First-principles data

DFT-r2SCAN predicts that InNbS2 (space group #187) has a volume per atom of 20.2 A^3/atom.

DFT-PBE predicts that Rb2PdC2 (space group #164) has a volume per atom of 27.4 A^3/atom. Experiment gives it a volume of 26.30 Å³/atom (diffraction).

DFT-PBE gives LiLa2FeO6 (space group #87) a volume per atom of 11.4 A^3/atom.

DFT-r2SCAN predicts that RbNiSnO4 (space group #11) has a volume per atom of 15.2 A^3/atom.

r2SCAN+rVV10 predicts that Mn(NH2)2 (space group #72) has a volume per atom of 9.0 A^3/atom. When Mn(NH2)2 (I41/acd) is measured, the volume is 9.42 Å³/atom (diffraction).

DFT-r2SCAN predicts that ordered Sr0.5Ca0.5SiO3 (space group #225) (treated as non-magnetic) has a volume per atom of 9.5 A^3/atom.

r2SCAN+U+rVV10 predicts that double perovskite Y2CoMnO6 has a volume per atom of 10.9 A^3/atom.

DFT-r2SCAN gives Sc3Ni2CuAl3 (space group #174) a volume per atom of 16.0 A^3/atom.